| Crystal | Symmetry | System | Theory | Remark | Result | measured |
|---|---|---|---|---|---|---|
| half-Heusler ZrNiSn | F-43m, No. 216 | under biaxial strain of -1% in the (001) plane | DFT (LDA) | - | calculated min. direct gap 0.814 eV | unstrained ZrNiSn (half-Heusler, F-43m): smallest direct gap 1.0 eV (single crystal, optical reflectivity with Kramers-Kronig analysis) |
| BaAl<sub>2</sub>HfO<sub>6</sub> | P4/mmm, No. 123 | - | DFT (PBEsol) | - | m<sub>e</sub>* 0.52 m0 | - |
| TiWCN | R3m | at 12 GPa | DFT (PBE) | - | average volume per atom 9.8 A^3/atom | - |
| ordered Mg<sub>0.5</sub>Zn<sub>0.5</sub>Cl<sub>2</sub> | Cmmm, No. 65 | - | DFT (PBE) | - | static dielectric constant κ 21.5 | - |
| Ti<sub>3</sub>V<sub>2</sub>Ge<sub>3</sub> | P6<sub>3</sub>/mcm, No. 193 | ε_[0001] = -1.6%, uniaxial | DFT (r2SCAN) | - | strain averaged over the two transverse directions 0.174 % | - |
| FePt<sub>3</sub> | P4/mmm, No. 123 | P = 1.5 GPa | DFT (PBEsol) | - | a 3.858 Å; lattice constant c 3.814 Å; theoretical density 18.75 g/cm^3; average nearest-neighbor distance 2.713 Å; shortest Fe–X distance (X in the first shell) 2.713 Å; largest Fe–ligand distance in the first coordination shell 2.728 Å | FePt3 (isoferroplatinum, Pm-3m) at ambient pressure: density 18.41 g/cm³ (calculated from X-ray cell) |
| CaTiO<sub>3</sub> | R3m, No. 160 | - | DFT (PBE) | - | average volume per atom 11.9 A^3/atom | CaTiO3 (Pnma): volume 11.17 Å³/atom (298 K, diffraction) |
| SnMgO<sub>2</sub> | P4mm, No. 99 | - | DFT (LDA) | doubtful: it includes the strain energy of another functional's geometry | ΔH<sub>f</sub> -2.01 eV per atom | - |
| GeSi3 | R3m | +1.5% biaxial strain in the (0001) plane, other dimensions held | DFT (LDA) | without LO-TO splitting | highest phonon wavenumber at q = 0 (without LO–TO splitting) 484 cm-1 | Si0.75Ge0.25 (diamond-type random alloy, Fd-3m): highest zone-centre phonon 502 cm⁻¹ (film, 300 K, Raman scattering) |
| layered perovskite Sr2RuO4 | I4/mmm | -1.5% biaxial strain in the (001) plane | MACE-MPA-0 (machine-learned potential) | - | average volume per atom 13.8 A^3/atom | unstrained Sr2RuO4 (I4/mmm): volume 13.56 Å³/atom (diffraction) |
| AlSe | - | 2D form | DFT (r2SCAN) | - | calculated E<sub>gap</sub> 1.93 eV | - |
| BP | R-3m, No. 166 | - | DFT (PBE) | - | calculated min. direct gap 2.426 eV | BP (F-43m): smallest direct gap 4.25 eV (film, photo- and electroreflectance) |